First-principles data

Within WC, the (11-20) surface of SrAl2Si2 [P-3m1] (12.5 Å film) is found to have an EA of 3.47 eV.

ordered Na2Mo0.5W0.5O4 [F-43m] was studied in HSE06@PBE, where its calculated E_g equals 6.30 eV.

theta-Al2O3 [C2/m] was studied in DFT-PBE, where its cell length a equals 11.94 angstrom, its lattice parameter b equals 2.941 angstrom and its unit-cell edge length c equals 5.672 angstrom. As measured, Al2O3 (C2/m) has a = 11.86, c = 5.63 Å (powder, X-ray diffraction, on the paper's own axes).

Within DFT-r2SCAN, the (0 1 0) surface plane of MnNbP [Pnma] (film thickness 7.2 Å) (remark: doubtful: it includes the strain energy of another functional's geometry) is found to have a γ_surf of 2.15 J/m2.

Within LDA (VWN), C5HfNb2Ta2 [Imm2] is found to have a density of states within about 0.4 eV of the Fermi energy of 0.316 states/eV per atom.

Within MS2, antifluorite Na2Se (remark: doubtful: it includes the strain energy of another functional's geometry) is found to have an E_f of -1.14 eV atom⁻¹. As measured, Na2Se (Fm-3m) has a formation enthalpy of -332.2 kJ/mol, or -1.148 eV/atom (powder, 298.15 K, aqueous solution calorimetry).

Within optB86b-vdW, a sheet of WSeS [C2/m] (1 layer) (remark: doubtful: it includes the strain energy of another functional's geometry) is found to have an E_f of -0.70 eV atom⁻¹.

Within DFT-PBE, NaLi2PS4 [I-4] is found to have a cell length a of 5.668 angstrom and a unit-cell edge length c of 11.06 angstrom.

Within DFT (LDA), ordered Sn0.5Ge0.5S [Pmc2_1] is found to have a cell volume per atom of 21.3 A^3/atom.

Within DFT-PBE, a 2D sheet of 2H-Te2W [P6_3/mmc] (1 monolayer) is found to have a valence band maximum below the vacuum level of 4.67 eV.

A sheet of NbSSe [R3m] (3 layers) was studied in PBE+D2, where its density of states within about 0.2 eV of the Fermi energy equals 0.888 states/eV per atom.

Within r2SCAN+D3(BJ), a 2D sheet of Bi2Te3 [R-3m] (3L) is found to have an EA of 4.36 eV. In experiments on Bi2Te3 (R-3m), the electron affinity is 5.2 eV.

Within PET-MAD-S 1.6 (machine-learned potential), a neutral Ti vacancy (VTi) (site 2 of 7) in ordered Hf0.125Ti0.875Si [Pm] (supercell size: 32 atoms, reference: pure elements) is found to have a formation energy of 3.17 eV.

Within DFT-PBEsol, the (110) surface of TiTaRuCo [P4mm] (6.4 Å film) is found to have a WF of 4.56 eV.

Within DFT-r2SCAN, the (110) surface of Mg2Si [Fm-3m] (11.2 Å film) is found to have a valence band maximum below the vacuum level of 4.08 eV.

A 2D sheet of MoSSe [P-3m1] (3L) was studied in vdW-DF-cx (remark: doubtful), where its valence band maximum below the vacuum level equals 5.31 eV.

Within DFT-HSE06, the (10-10) surface plane of wurtzite AlP (film thickness 13.5 Å) (remark: doubtful: the step to a band edge, which was taken from another method's bands, may not hold here) is found to have an EA of 3.66 eV.

Within PBE0@PBE, a N-for-O substitution (NO) in alpha-quartz GeO2 (site fraction 1/18) (remark: doubtful) is found to have a calculated widest DOS gap near the Fermi level E_F of 3.903 eV. Measurements on undoped GeO2 (hexagonal, quartz type, P3121) find a band gap of 6.6 eV.

Within DFT-PBEsol, a neutral W-on-Ta antisite defect (WTa) in CTaW [P3m1] (supercell size: 27 atoms, reference: pure elements) is found to have a formation energy of 1.04 eV.

Within DFT-PBEsol, InGaO3 [Cm] is found to have a mean bond length at the Ga site for 4-fold coordination of 1.939 angstrom.

ordered Sn0.25Ge0.25Si0.5O2 [Cmm2] was studied in MACE-MPA-0 (machine-learned potential), where its G_H equals 144.2 GPa, its E_VRH equals 357.6 GPa and its ν (Hill average) equals 0.240.

wurtzite TeZn was studied in HSE06@PBE, where its calculated E_g equals 2.42 eV. Experiment gives TeZn (P63mc) a band gap of 2.3 eV (nanostructure, micro-photoluminescence of single nanowires at room temperature).

Within DFT-PBE, the (1 1 0) surface plane of ordered In0.5Ga0.5 [Pm-3m] (film thickness 15.0 Å) (remark: doubtful) is found to have a density of states within about 0.2 eV of the Fermi energy of 0.393 states/eV per atom.

Within DFT-r2SCAN, I6K2Re [Fm-3m] is found to have a largest single-site spin moment (m_max) of 2.538 Bohr magnetons.